DFT results

[HSE06] Mo2P3As (Cm), neutral As-on-P antisite (next to 1 As and 4 Mo), 36-atom cell: density of states within about 0.4 eV of the Fermi level = 0.125 states/eV per atom
[PBEsol] Ba2AgAu4Sb3 (C222), Pt substituting for Au (site 3 of 3), 1 in 12: density of states within about 0.4 eV of the Fermi level = 0.311 states/eV per atom
[PBEsol] lanthanum iron oxide(11-20) surface (R-3c), d_slab = 5.4 Å: mean distance to the nearest neighbour = 1.967 Å, distance between the film's outermost nuclei = 4.633 Å, shortest distance between two atoms = 1.834 Å
[HSE06] BaIn2Te4 (I422), (100) surface, 12.7 Å film: ionization potential = 5.96 eV
[HSE06+D3] TiSnSe4 (P2/c), two-dimensional structure, 2 layers thick: cleavage energy = 0.25 J/m²
[HSE12s] HfV3O8 (Cm), neutral vanadium monovacancy (v_V) (site 2 of 3), supercell size: 36 atoms: net spin moment of the cell = 4 μB, largest spin moment on one atom = 0.864 μB
[vdW-DF-cx] La4AgAl(1 1 0) surface (P4/mmm), d_slab = 8.2 Å (remark: doubtful: it includes the strain energy of another functional's geometry): surface energy = 1.06 J/m²
[r²SCAN] Pb7S5Se2(1 0 0) surface (P-1), d_slab = 8.2 Å: ionization potential = 4.90 eV
[HSE06] Ba2BiTaO6 (R-3), Nb replacing Bi (Nb_Bi), 1 out of 4: computed widest gap near the Fermi level = 1.299 eV, computed gap between filled and empty levels = 1.245 eV, net spin moment of the cell = 2 μB [experimental value: Ba2BiTaO6 (R-3): band gap = 3.2 eV (film, 40 nm, optical absorption)]
[PBEsol] CuCr5Se8 (I-4m2), Co substituting for Cr (4-fold site), 1 in 10: density of states within about 0.4 eV of the Fermi level = 0.434 states/eV per atom, spin polarisation near the Fermi level = 28.53 %, net spin moment of the cell = 27.66 μB, largest spin moment on one atom = 3.232 μB
[r²SCAN] CaNiAgGe(1 0 0) surface (P4/nmm), d_slab = 9.8 Å: computed band gap = 0.00 eV
[PET-OMat-S (machine-learned potential)] Ag2Hg4InGaSe8 (Pm): volume = 29.1 Å³ per atom
[HSE06] PdSi3P4 (I-42m), B replacing Si (B_Si) (site 2 of 2), 1 out of 12: computed widest gap near the Fermi level = 0.808 eV, computed gap between filled and empty levels = 0.000 eV
[r²SCAN] PbCdSnS3(11-20) surface (P3m1), d_slab = 4.0 Å: surface energy = 0.14 J/m²
[PBEsol] Nb2W2Mo (Fmm2), (110) surface, 9.1 Å film: surface energy = 3.25 J/m²
[r²SCAN] Mg4Au2Zn (R-3m): lattice constant a = 4.574 Å, lattice constant c = 21.98 Å
[PBEsol] La2AsTe (R-3m), neutral H interstitial defect (H_i), 28-atom supercell, referenced to the pure elements: defect formation energy = -0.14 eV
[HSE06] ilmenite-type ZnTiO3 (R-3): computed widest gap near the Fermi level = 4.722 eV, computed gap between filled and empty levels = 4.722 eV [experimental value: band gap = 3.06 eV]
[r²SCAN] MgZrSb, (100) film, about 11 Å thick (on the ordered crystal's own axes), with Cd for the outermost Mg: computed band gap = 0.00 eV
[r²SCAN+rVV10] Y3Pd2Zn (P4/mmm), Li replacing Pd (Li_Pd), 1 out of 8: density of states within about 0.4 eV of the Fermi level = 0.633 states/eV per atom
[HSE06] ZnAl2SnO6 (R3): computed widest gap near the Fermi level = 4.640 eV, computed gap between filled and empty levels = 4.640 eV
[WC] Ti8Si (I4/mmm): density of states within about 0.2 eV of the Fermi level = 1.239 states/eV per atom
[HSEsol] InGaSb2(0 1 0) surface (Pmn21), d_slab = 18.0 Å: computed smallest direct gap = 0.780 eV [experimental value: bulk Ga0.5In0.5Sb (alloy, F-43m): band gap = 0.34 eV]
[r²SCAN+SOC] ScCuIn (P63/mmc), Y substituting for Sc, 1 in 12 (remark: doubtful: it includes the strain energy of another functional's geometry): substitution energy = -0.04 eV